[derived from r2SCAN and from the RPA on formation and cohesion (on PBE's orbitals)] YZrN2 (R-3m): correction by the RPA to the formation energy = 0.10 eV per atom
[r2SCAN+rVV10] Ag2B4O7 (C2): density = 4.84 g/cm³, cohesive energy = 5.97 eV/atom
[r²SCAN] GdScAl6 (Fm-3m): formation energy = -0.43 eV/atom
[r²SCAN] half-Heusler YbAuBi, spin-paired calculation: formation energy = -0.81 eV/atom
[r2SCAN+U] Li2MnFeO4 (P-1): computed band gap = 1.72 eV
[r²SCAN] MnFeAs2 (P21/m), spin-paired calculation: computed band gap = 0.00 eV
[HSE] dilithium metasilicate (Li2SiO3) (Cc): formation energy = -2.60 eV/atom [experimental value: Li2SiO3 (Cmc21): formation enthalpy = -1648.1 kJ/mol (298 K)]
[r²SCAN] VMoNi4 (Pmmm): formation energy = -0.13 eV/atom
[HSE06+D3] (PH3F)(BF4) (R3): volume = 11.3 Å³/atom
[PBEsol, quasi-harmonic to first order] TlAgCdSe2 (P2/m): mean linear thermal expansion at 300 K by PBEsol = 25.8 10⁻⁶/K, mean Grüneisen parameter at 300 K by PBEsol = 1.92, thermal pressure coefficient at 300 K by PBEsol = 3.02 MPa/K
[r²SCAN] VTc(SO4)3 (R3): magnetic moment = 0.00 μB/atom
[r²SCAN] Ba2CdO2S (P63mc): formation energy = -2.15 eV/atom
[HSE] NaF2 (P21/m): computed band gap = 4.07 eV
[r²SCAN] nickel diphosphide (NiP2) (I4/mmm): density = 3.60 g/cm³, energy above competing phases = 234 meV/atom, cohesive energy = 4.01 eV/atom [experimental value: NiP2 (C2/c): density = 4.62 g/cm³]
[GGA-PBE] NiRh2 (Immm): computed band gap = 0.00 eV
[HSE] RbCu(SO4)2 (P321): band gap by HSE06 = 1.54 eV
[r2SCAN+rVV10] Be2As2O7 (Cm): shear modulus = 56 GPa, Young's modulus = 143 GPa
[HSE] K2SnO2F2 (I4/mmm): computed least direct gap = 4.12 eV
[PBE linear response] triiron silicide (Fe3Si) (Pm-3m), transition: Curie: Curie-Weiss temperature by linear response = 1308 K, magnon bandwidth by linear response = 572 meV
[r²SCAN] FeVMoO7 (P-1): largest atomic moment = 3.88 μB, magnetisation = 0.00 T, lead of parallel spins over the best other order = -13 meV per magnetic atom [experimental value: ordered moment = 4 μB (for Fe, at 4 K, by neutron diffraction)]
[r²SCAN] Co3V3O8 (R-3m): volume = 10.3 Å³/atom
[r2SCAN+D4] tetraphosphorus trisulfide diiodide (P4S3I2) (R3m): density = 2.76 g/cm³
[r²SCAN] KNaSO4 (P31c): density = 2.36 g/cm³, energy above competing phases = 36 meV/atom, cohesive energy = 4.30 eV/atom
[DFT-LDA] ScNiP (P63/mmc): volume = 14.0 Å³/atom
[r2SCAN+rVV10] TlAgMn2Te4 (I-4): volume = 32.5 Å³/atom
[r²SCAN] Cu2BeSiSe4 (Pc): density = 5.06 g/cm³, energy above competing phases = 7 meV/atom, cohesive energy = 3.80 eV/atom
[r²SCAN] V3Re5B4 (P1), no spin: density = 14.12 g/cm³, cohesive energy = 6.89 eV/atom, states at Fermi level = 0.52 per eV per atom
[r2SCAN+U] Ac2NiPdO6 (P21/c): volume = 12.8 Å³/atom
[r²SCAN] KInAt4 (I41/a): volume = 49.6 Å³/atom
[GGA-PBE] Lu4Ta2O11 (P-1): magnetic moment = 0.00 μB/atom
[r²SCAN] Ca2Au9Zn8 (R-3m): density = 11.66 g/cm³, cohesive energy = 2.81 eV/atom, states at Fermi level = 0.30 per eV per atom
[r²SCAN] ErRe2Si2 (Pmmn): density = 11.66 g/cm³, energy above competing phases = 325 meV/atom, states at Fermi level = 0.52 per eV per atom